DFT results

Formula; Symmetry; Case; Method; Remark; Result; expt.
As₄Ga₂In₃Sb; R3m; -; DFT-PBEsol; -; average volume per atom 27.2 Å3/atom; -
AlAs₂In₃Sb₂; Cmm2; uniaxial ε_[010] = +1%, ε⊥ = 0; DFT (r2SCAN); -; softest optical mode frequency at q = 0 (negative if unstable) 46.78 cm⁻¹; -
LaMnSi; P4/nmm; -; PBEsol+SOC; -; "DOS within ~0.2 eV of EF 0.792 states/eV per atom; maximum spin magnetic moment on a single atom 1.831 Bohr magnetons; largest single-atom μ_orb (magnitude) 0.020 Bohr magnetons"; ordered moment 3.27 μB (powder, for Mn, 1.4 K, neutron diffraction)
Cu2PbSeTe2; Cmc21; -; DFT (r2SCAN); -; formation energy from the elements -0.18 eV per atom; -
dolomite CaMgC2O6; R-3; +0.5% uniaxial strain along [0001]; hybrid DFT (HSE06); -; calculated Eg (direct) 7.627 eV; -
Ni₂Sc₃Zn; P4/mmm; under biaxial strain of +1.2% in the (100) plane; BLYP; -; calculated Eg 0.00 eV; -
InN₄Sc₂Y; Pmm2; under biaxial strain of -1% in the (010) plane; DFT (r2SCAN); -; "length of lattice vector a 3.258 Å; b lattice parameter 4.693 Å; c lattice constant 6.505 Å; mass per unit volume 5.838 g cm⁻³; mean nearest-neighbour (NN) spacing 2.264 Å; shortest bond length from Sc to its first coordination sphere 2.226 Å"; -
Co₂Ge₂Sr; I4/mmm; in the unit cell of SrRu₂Ge₂; LAK; doubtful: the cell isn't fully relaxed; calculated Eg 0.00 eV; -